DFT results

Task: estimate the GGA-PBE result for a CsCl-type MgRh(110) slab [Pm-3m, cubic] (thickness t = 8.8 Å).
Answer: density of states within about 0.2 eV of the Fermi energy 0.921 states/eV per atom

Task: estimate the r²SCAN result for a gamma-CuTi-type TiAg(100) slab (thickness t = 7.2 Å).
Answer: density of states within about 0.2 eV of the Fermi energy 0.808 states/eV per atom

Task: estimate the r2SCAN+rVV10 result for a free-standing 2D crystal of Pt2 S1 Se3 [P2/m, monoclinic] (2 layers thick) (remark: doubtful).
Answer: density of states within about 0.2 eV of the Fermi energy 0.100 states/eV per atom

Q: What does WC give for a B4 Fe2 Mo1(001) slab [Immm, orthorhombic] (thickness t = 6.3 Å)?
A: The density of states within about 0.2 eV of the Fermi energy is 0.500 states/eV per atom, the spin polarization ratio near the Fermi energy is -30.09 % and the largest atomic spin magnetic moment is 1.774 Bohr magnetons.

Task: estimate the GGA-PBEsol result for C1 Hf1 Mo1 [P3m1, trigonal].
Answer: density of states within about 0.2 eV of the Fermi energy 0.678 states/eV per atom and mean Fermi velocity ⟨vF⟩ 2.131 10⁵ m/s

Task: estimate the RPBE result for Ag1 Al3 [Pm-3m, cubic].
Answer: density of states within about 0.2 eV of the Fermi energy 0.345 states/eV per atom and mean Fermi velocity ⟨vF⟩ 13.07 10⁵ m/s

Task: estimate the GGA-PBEsol result for a L12 FePd3(111) slab (thickness t = 8.8 Å).
Answer: density of states within about 0.2 eV of the Fermi energy 0.846 states/eV per atom, spin polarization ratio near the Fermi energy -46.08 % and largest atomic spin magnetic moment 3.212 Bohr magnetons

Q: What does WC give for the (11-20) surface of CdPb [P-6m2] (5.1 Å film) (remark: doubtful)?
A: The density of states within about 0.2 eV of the Fermi energy is 0.514 states/eV per atom.

Q: What does GGA-PBE give for Al6 Cu1 [C2/m, monoclinic]?
A: The density of states within about 0.2 eV of the Fermi energy is 0.386 states/eV per atom.

Task: estimate the r²SCAN result for a MoPt2-type VPt2(010) slab (thickness t = 3.8 Å).
Answer: density of states within about 0.2 eV of the Fermi energy 1.678 states/eV per atom

Q: What does PW91 give for an Ag1 Cu2 Sn1(100) slab [Pmmn, orthorhombic] (thickness t = 6.6 Å) (remark: doubtful)?
A: The density of states within about 0.2 eV of the Fermi energy is 0.362 states/eV per atom.

Task: estimate the GGA-PBE result for a Hg2 Mg1(100) slab [I4/mmm, tetragonal] (thickness t = 9.5 Å) (remark: doubtful).
Answer: density of states within about 0.2 eV of the Fermi energy 0.315 states/eV per atom

Task: estimate the LDA result for Cl3 V1 [R-3, rhombohedral].
Answer: density of states within about 0.2 eV of the Fermi energy 0.979 states/eV per atom, spin polarization ratio near the Fermi energy 100 % and largest atomic spin magnetic moment 1.777 Bohr magnetons

Task: estimate the GGA-PBEsol result for Ge1 Si1 Zr1 [Fdd2, orthorhombic].
Answer: density of states within about 0.2 eV of the Fermi energy 0.345 states/eV per atom

Task: estimate the LDA result for a (010)-cut slab of Al2 Ti1 (thickness of about 12 Å, with substitution of the outermost Al by Co).
Answer: density of states within about 0.2 eV of the Fermi energy 0.962 states/eV per atom

Q: What does LDA give for Co2 Ge2 Ni1 [P3m1, trigonal]?
A: The density of states within about 0.2 eV of the Fermi energy is 0.825 states/eV per atom, the G_VRH is 76.89 GPa, the VRH Young's modulus is 205.2 GPa, the c11 is 330.0 GPa, the c12 is 192.4 GPa and the c13 is 103.1 GPa.

Task: estimate the LDA result for the (110) surface of FeNiP4 [P2/m] (5.0 Å film) (remark: doubtful).
Answer: density of states within about 0.2 eV of the Fermi energy 0.433 states/eV per atom

In the lab, FePd (P4/mmm) shows an ordered moment of 3.01 μB (for Fe, extrapolated from room temperature to 0 K, by neutron diffraction).
Q: What does AM05 give for L10 FePd [P4/mmm, tetragonal]?
A: The density of states within about 0.2 eV of the Fermi energy is 0.722 states/eV per atom, the mean Fermi velocity ⟨vF⟩ is 4.500 10⁵ m/s, the spin polarization ratio near the Fermi energy is -63.65 % and the largest atomic spin magnetic moment is 2.950 Bohr magnetons.

Q: What does GGA-PBE give for Ge2 Rb1 Ru2 [Fddd, orthorhombic] (remark: doubtful)?
A: The density of states within about 0.2 eV of the Fermi energy is 0.501 states/eV per atom.

Q: What does GGA-PBEsol give for a beta-Sn-type InSb(100) slab (thickness t = 11.6 Å)?
A: The density of states within about 0.2 eV of the Fermi energy is 0.367 states/eV per atom.

Q: What does GGA-PBEsol give for the (10-10) surface of Ge [P63/mmc] (10.3 Å film) (remark: doubtful: the cells may differ in a second way, such as a distortion that only some of them made, so their differences needn't come from the stated change)?
A: The density of states within about 0.2 eV of the Fermi energy is 0.334 states/eV per atom.

Task: estimate the vdW-DF result for a (110)-cut slab of Al1 Ni1 (thickness of about 8 Å, with substitution of the outermost Al by Ga).
Answer: density of states within about 0.2 eV of the Fermi energy 0.527 states/eV per atom

Task: estimate the GGA-PBEsol result for Co1 Mn1 N2 [R3m, rhombohedral].
Answer: density of states within about 0.2 eV of the Fermi energy 0.763 states/eV per atom and mean Fermi velocity ⟨vF⟩ 2.459 10⁵ m/s

Q: What does LDA give for Al1 Ni1 Ru1 Ti1 [P4mm, tetragonal]?
A: The density of states within about 0.2 eV of the Fermi energy is 0.386 states/eV per atom and the mean Fermi velocity ⟨vF⟩ is 3.585 10⁵ m/s.